Computed values

formula & symmetry & system & lab value & theory & remark & result \\
\hline
Cd$_3$NbAu$_4$ & P4/mmm, no. 123 & - & - & PET-MAD-S 1.6 (machine-learned potential) & - & bulk modulus B$_0$ 110 GPa \\
MgScAu$_4$Zn$_2$ & R$\bar{3}$m, no. 166 & R$\bar{3}$m atomic arrangement with 50% mixed pairs & - & LDA & doubtful: it includes the strain energy of another functional's geometry & relative energy taking the R$\bar{3}$m atomic ordering with 100% unlike-species pairs as zero 34.91 meV atom⁻¹ \\
Ba2Au3Sn4As & P-4m2 & - & - & HSE06 & - & calculated band gap E$_g$ 0.00 eV \\
TaW$_7$ & C2/m, no. 12 & - & - & HSE06 & - & calculated band gap E$_g$ 0.00 eV \\
Au5Sn & P2/m & - & - & PBEsol & - & bulk modulus B$_0$ 143 GPa \\
FeNi5 & P4/mmm & - & - & PET-OMat-S (machine-learned potential) & - & ΔH$_f$ -0.02 eV/atom \\
Ti$_4$FeZn & P4/mmm, no. 123 & - & - & r2SCAN & - & calculated band gap E$_g$ 0.00 eV \\
C$_{10}$H$_6$P$_4$O$_4$ & Fmmm, no. 69 & - & - & rVV10 & without LO-TO splitting & highest optical phonon frequency at Γ 3294 1/cm \\
BaCa$_2$CuSi$_2$O$_8$ & P$\bar{3}$m1, no. 164 & - & - & r2SCAN & - & atomic volume 12.4 Å3/atom \\
rock-salt LaSb & Fm$\bar{3}$m, no. 225 & - & formation enthalpy -261.1 kJ/mol (300 K, direct-reaction isoperibol calorimetry) & HSE06 & doubtful: it includes the strain energy of another functional's geometry & ΔH$_f$ -1.51 eV/atom \\
Ag$_3$CuTl$_4$Te$_8$ & P$\bar{4}$, no. 81 & - & - & MGGAC & doubtful: the gap is so narrow that the bands may be crossed or inverted & calculated direct gap E$_g$,dir 0.143 eV \\
Co$_2$Ag$_3$Ir$_3$ & Amm2, no. 38 & keeping the Co$_2$Ag$_3$Cu$_3$ lattice & - & PBEsol & - & net spin moment 0.36 Bohr magnetons per atom \\
YZnPb$_2$ & P4/nmm, no. 129 & - & - & r2SCAN-L & doubtful: it includes the strain energy of another functional's geometry & ΔH$_f$ -0.29 eV/atom \\
corundum-type Ga$_2$O$_3$ & - & - & - & vdW-DF3-opt2 & - & hole effective mass m$_h$* harmonically averaged over directions 1.399 mₑ \\
RuPd$_3$Pt$_2$Si$_3$ & Amm2, no. 38 & - & - & r2SCAN & - & atomic volume 14.3 Å3/atom \\
Sb2Te3 & R-3c & - & Sb2Te3 (R-3m): volume 31.24 Å³/atom (diffraction) & TM & - & atomic volume 34.6 Å3/atom \\